Q: What does PBEsol give for Lu2NO (space group R-3m)?
A: The volume per atom is 12.8 A^3/atom.

Q: What does HSE06 give for Hf2CSb (space group P63/mmc, #194)?
A: The volume per atom is 17.3 A^3/atom.

Task: estimate the mBEEF result for L12 Pd3Ti (space group Pm-3m, #221).
Answer: volume per atom 14.5 A^3/atom
As measured, it has a volume of 13.94 Å³/atom (diffraction).

Task: estimate the HSE12s result for ZnIn5 (space group Pmma, #51).
Answer: volume per atom 25.2 A^3/atom

Q: What does SevenNet-0 (machine-learned potential) give for MnAcTeO6 (space group P-31c, #163)?
A: The volume per atom is 14.9 A^3/atom.

Q: What does r²SCAN+rVV10 give for Ni3CoGeSi3 (space group R3, #146) (+1.5% biaxial strain parallel to (0001))?
A: The volume per atom is 11.4 A^3/atom.

Task: estimate the PBEsol result for V2Ti2Si2C (space group Cm, #8).
Answer: volume per atom 13.0 A^3/atom

Task: estimate the r²SCAN+rVV10 result for BiCoLa4Sb (space group Amm2, #38).
Answer: volume per atom 29.8 A^3/atom

Task: estimate the SG4 result for Ag2LaO4 (space group I41/a, #88) (+1.5% biaxial strain parallel to (001)).
Answer: volume per atom 13.7 A^3/atom

Task: estimate the PBEsol result for Mg2CdAuZn4 (space group Pm) (remark: doubtful: it relaxed to a cell whose proportions differ from the given one's by over 8%).
Answer: volume per atom 17.7 A^3/atom

Task: estimate the MACE-MPA-0 (machine-learned potential) result for AgPdSr2 (space group Fm-3m, #225).
Answer: volume per atom 28.2 A^3/atom

Task: estimate the PBEsol result for Ru4HfGe3 (space group Pmmm, #47).
Answer: volume per atom 14.2 A^3/atom

Q: What does r2SCAN give for Hg2Sr3P4 (space group C2/m, #12) (+1% biaxial strain parallel to (010))?
A: The volume per atom is 25.2 A^3/atom.

Q: What does PBEsol give for CoMn2Ni6 (space group C2/m)?
A: The volume per atom is 10.7 A^3/atom.

Q: What does r2SCAN give for Pd4Mo (space group I4/m, #87) (+3% biaxial strain parallel to (001))?
A: The volume per atom is 15.2 A^3/atom.

Q: What does r2SCAN give for Pb2Rb2AsP (space group R3m, #160)?
A: The volume per atom is 34.6 A^3/atom.

Task: estimate the PET-MAD-S 1.6 (machine-learned potential) result for Tl-2212 (Tl2Cu2CaBa2O8).
Answer: volume per atom 14.7 A^3/atom
Experiment gives Tl2Cu2CaBa2O8 (I4/mmm) a volume of 14.52 Å³/atom (diffraction).

Task: estimate the PET-OMat-S+D3(BJ) (machine-learned potential) result for Cd3Be2SSe4 (space group I-4m2, #119) (+3% biaxial strain parallel to (001)).
Answer: volume per atom 23.2 A^3/atom

Q: What does PET-OMat-S (machine-learned potential) give for alpha-Mg2C3?
A: The volume per atom is 12.9 A^3/atom.

Q: What does optPBE-vdW give for Co2Ag2In3Sb3 (space group P3m1, #156)?
A: The volume per atom is 22.4 A^3/atom.

Task: estimate the r2SCAN result for Zn5Pd4Pt (space group P4/mmm, #123).
Answer: volume per atom 14.0 A^3/atom

Q: What does MACE-MPA-0 (machine-learned potential) give for V4HfC4P (space group I4/mmm, #139)?
A: The volume per atom is 10.9 A^3/atom.

Q: What does MACE-MPA-0 (machine-learned potential) give for Zn2LaGeC (space group Cmcm, #63)?
A: The volume per atom is 17.8 A^3/atom.

Task: estimate the PBEsol result for Ni3PdRu2GeSi2 (space group Ama2, #40).
Answer: volume per atom 12.3 A^3/atom

Q: What does r2SCAN give for Cu2TlCsBr4 (space group I222, #23)?
A: The volume per atom is 34.8 A^3/atom.

Task: estimate the PBEsol result for Ru2SrBaO6 (space group P63/mmc, #194).
Answer: volume per atom 12.8 A^3/atom

Task: estimate the r²SCAN+D3(BJ)-ATM result for CaZnV2O7 (space group C2).
Answer: volume per atom 13.0 A^3/atom

Task: estimate the PBEsol result for Mg4HgTe5 (space group R-3m).
Answer: volume per atom 26.2 A^3/atom

Task: estimate the r²SCAN+D3(BJ) result for C5H9NSe3S (space group P1, #1).
Answer: volume per atom 12.9 A^3/atom

Q: What does PET-OMat-S (machine-learned potential) give for InMo4Ti (space group F-43m, #216)?
A: The volume per atom is 17.4 A^3/atom.

Task: estimate the r2SCAN result for Cd2Hg3S5 (space group R3m).
Answer: volume per atom 25.9 A^3/atom

Q: What does r2SCAN give for HfZrB (space group P21/m) (P21/m order with 64% unlike pairs)?
A: The volume per atom is 16.6 A^3/atom.